Simulation summary

HSE06, as a correction to r²SCAN+rVV10 run on InNaO8W2 in P2/c, no. 13, (010) surface plane finished: HSE06 ionisation potential (IP) = 8.10 eV, HSE06 electron affinity = 3.32 eV
r2SCAN run on alumotantite (AlO4Ta) finished: separation between the self-trapped electron level and the bottom of the conduction band = 0.91 eV, self-trapping energy E_ST for electrons = 0.25 eV, self-trapping energy of a metal- or metalloid-centered electron polaron = 0.25 eV
r2SCAN run on AlVZr in I4/mmm, no. 139 finished: cell volume per atom = 18.1 A^3/atom
r²SCAN+rVV10 run on BeCu2GeS4 in I-42m, no. 121 finished: E_f = -0.60 eV per atom
r2SCAN run on CaAlO(BO3) in Ccc2 finished: bulk modulus B = 94 GPa
the study of doping limits (r²SCAN+rVV10, against HSE06's band edges) run on S3ScSi in P-31m, no. 162 finished: lowest Fermi level attainable by p-type doping, referenced to the VBM = 0.79 eV, upper limit of the Fermi level under n-type doping, measured down from the CBM = -0.32 eV
r²SCAN+rVV10 run on AlB2BiO6 in R-3, no. 148 finished: bulk modulus B = 176 GPa
r²SCAN+rVV10 run on chalcopyrite-type N2NaP finished: cell volume per atom = 10.7 A^3/atom [experiment: volume 10.78 Å³/atom (diffraction)]
HSE06 run on TiAl31Bi16Sb16 in C2 finished: theoretical band gap = 1.34 eV
r2SCAN run on Pd6Sc5Y in P4/mmm, no. 123, (106) surface plane finished: WF = 3.50 eV
TASK run on LaGeSe3 in P21/c finished: theoretical band gap = 2.31 eV
a fit to the RPA's screening (on r²SCAN's bands) run on ordered Mg0.75Cd0.25S in Cmmm, no. 65 finished: inverse range of the dielectric screening = 1.30 Å⁻¹
HSE06 run on Ba8N8O16Ta7W in P4mm, no. 99 finished: theoretical band gap = 0.88 eV
r²SCAN+rVV10 run on InSe3Y in R3m, no. 160, (0001) surface plane (remark: may be polar) finished: surface energy = 0.26 J/m2
HSEsol run on Ba8Bi16O47S in Cm, no. 8 finished: theoretical band-gap energy (incl. SOC) = 2.41 eV, density ρ = 7.09 g/cc, ΔE vs. competing phases = 137 meV/atom
r²SCAN+rVV10 run on Cd2CuGaS2Se2 in Cm, no. 8, V_Cd^0 finished: change in total supercell magnetisation on introducing a vacancy = 0.00 μB
r2SCAN run on Hf3Mn8V in P3m1, no. 156 finished: density ρ = 9.20 g/cc, ΔE vs. competing phases = 49 meV/atom, E_coh per atom = 4.27 eV per atom, density of states at the Fermi level = 0.47 per eV per atom
r2SCAN run on Ag3LaS3 in R-3, no. 148 finished: E_f = -0.96 eV per atom
r2SCAN run on Al2Ru in I4/mmm, no. 139 finished: density ρ = 6.27 g/cc, ΔE vs. competing phases = 20 meV/atom, E_coh per atom = 5.25 eV per atom, density of states at the Fermi level = 0.03 per eV per atom [experiment: Al2Ru (Fddd): density 6.206 g/cm³ (X-ray)]
HSE06+D3 run on alpha-GaGeTe finished: cell volume per atom = 26.5 A^3/atom
r2SCAN run on GeSeSn4Te4 in R3m, no. 160 finished: cell volume per atom = 30.9 A^3/atom
r²SCAN+rVV10 run on ScTiGe4 in Amm2 finished: cell volume per atom = 17.0 A^3/atom
PBEsol run on ScGe in Cmcm, (111) surface finished: WF = 4.15 eV
band alignment in G0W0 (on r²SCAN's bands) run on BrO3SeTb in Pnma, no. 62, (010) surface plane (remark: 4f levels left out) finished: ionisation potential of the most stable crystal face from one-shot GW = 9.02 eV, electron affinity χ of the lowest-energy surface from G_0W_0 = 2.12 eV